Computed values

* cubic strontium hafnate (space group Pm-3m), at 3 GPa: PBEsol cell volume per atom 13.5 Å³/atom
* Pb2Bi (space group P63/mmc): PBEsol cell volume per atom 30.5 Å³/atom
* SrCd2As2 (space group P-3m1): PBE cell volume per atom 26.8 Å³/atom
* Sc2InGaY2N6 (space group C2): PBEsol cell volume per atom 12.3 Å³/atom
* TaMoS4 (space group P-6m2): PBE+D3(BJ) cell volume per atom 18.0 Å³/atom
* α-Ga4GeO8, (010) plane strained biaxially by -2%: GFN1-xTB (tight binding) cell volume per atom 11.2 Å³/atom; vs experiment: unstrained Ga4GeO8 (C2/m): volume = 10.84 Å³/atom (diffraction)
* HfRh3 (space group Pm-3m), at 4 GPa: r2SCAN cell volume per atom 14.7 Å³/atom; vs experiment: HfRh3 (Pm-3m) at ambient pressure: volume = 14.96 Å³/atom (diffraction)
* V2CSi (space group R-3m): PET-OMAD-S (machine-learned potential) cell volume per atom 11.2 Å³/atom
* Mo2SbS2 (space group P21/m), (001) plane strained biaxially by -2%: CHGNet 0.3.0 (machine-learned potential) cell volume per atom 19.1 Å³/atom; vs experiment: unstrained Mo2SbS2 (P21/m): volume = 18.68 Å³/atom (diffraction)
* rock salt strontium oxide: r2SCAN cell volume per atom 17.3 Å³/atom; vs experiment: volume = 17.19 Å³/atom (298 K, diffraction)
* SrCaRu2O6 (space group I-42m): MACE-MPA-0 (machine-learned potential) cell volume per atom 12.2 Å³/atom
* CdInAlO4 (space group R3m), +2% [0001] uniaxial strain: PBE cell volume per atom 12.8 Å³/atom
* ZnMnTe2 (space group Pmmm), (010) plane strained biaxially by +1.5%: SevenNet-l3i5 (machine-learned potential) cell volume per atom 24.2 Å³/atom
* silicon-I: LDA cell volume per atom 19.9 Å³/atom; vs experiment: volume = 20.02 Å³/atom (diffraction)
* CdZnTe2 (space group P3m1): Stillinger-Weber (force field) cell volume per atom 31.0 Å³/atom
* GdRuCo3B (space group P6/mmm): PBE+U cell volume per atom 12.9 Å³/atom